compound; symmetry; case; expt.; functional; remark; result
PdTeO₃; No. 11; +0.5% equibiaxial strain in (001); -; r²SCAN+rVV10; without LO-TO splitting; highest phonon wavenumber at q = 0 (without LO–TO splitting) 703 1/cm
ordered Ba₀.₅Ca₀.₅As; No. 187; -; -; DFT-r2SCAN; -; atomic volume 32 Å3/atom
GaAl₂Sb₃; No. 44; -; -; SCAN+rVV10; -; atomic volume 29 Å3/atom
ZnAl₂GeN₄; No. 6; -; -; MS1; -; calculated band gap E_g 1.8 eV
SrGaAlS₄; No. 125; -; -; DFT-PBEsol; -; electron band mass 0.38 mₑ
Hf₃SnO₈; No. 121; +3.6% equibiaxial strain in (001); -; DFT-r2SCAN; without LO-TO splitting; highest phonon wavenumber at q = 0 (without LO–TO splitting) 672 1/cm
SnTe₂; No. 166; -; -; rVV10; doubtful: it relaxed to a cell whose proportions differ from the given one's by over 8%; atomic volume 33 Å3/atom
Y₃Zn₂CdIn₆; No. 12; uniaxially strained by +2% along [010]; -; DFT-r2SCAN; -; "longest Y bond length in the first coordination shell 3.260 angstrom; strain averaged over the two transverse directions -0.418 %"
AgSn2Sb3; Cc; -; -; PET-OMat-S (machine-learned potential); -; atomic volume 35 Å3/atom
YTiNb₂Ge₂; No. 99; -; -; DFT-PBEsol; without LO-TO splitting; highest phonon wavenumber at q = 0 (without LO–TO splitting) 282 1/cm
monoclinic Ba₂BiTaO₆; -; uniaxially strained by +2% along [001]; -; DFT-PBEsol; -; "E_strain 3.188 meV atom⁻¹; σ (uniaxial, tension positive) 3.318 GPa"
K2LiAlH6; Fm-3m; +0.8% biaxial strain in the (001) plane; -; DFT-PBEsol; -; calculated band gap E_g 2.3 eV
MgMoRh2; P4/mmm; -; -; DFT-PBEsol; -; atomic volume 15 Å3/atom
Eu₃Mg₂Cu₂P₄; No. 164; -; -; DFT-r2SCAN; -; net spin moment 1.9 μB/atom
SrRu2O6; P-31m; -3% biaxial strain in the (0001) plane; unstrained SrRu2O6 (P-31m): band gap 0.4 eV (single crystal, 10 K, Ru L3 RIXS); DFT-PBEsol; -; calculated band gap E_g 0.0 eV
Cd3S2Se; Cmc21; -; -; SevenNet-l3i5 (machine-learned potential); -; formation energy -0.6 eV per atom